Computed values

When Heusler Rh2MnGe (Fm-3m) is calculated with LAK, the unit-cell edge length a is 6.132 Å. Experiment gives it a = 6.04 Å (L2_1 Heusler, X-ray powder diffraction).
When weissbergite (thallium antimony sulfide) (No. 2) is calculated with optB86b-vdW, the unit-cell edge length a is 6.130 Å, the cell parameter along the b axis is 6.380 Å, the c-axis lattice parameter is 11.826 Å, the unit-cell parameter α is 102.43 °, the unit-cell angle β is 97.39 ° and the unit cell angle ∠(a, b) is 104.91 °. As measured, TlSbS2 (P-1) has a = 6.123, b = 6.293, c = 11.838 Å (on the paper's own axes).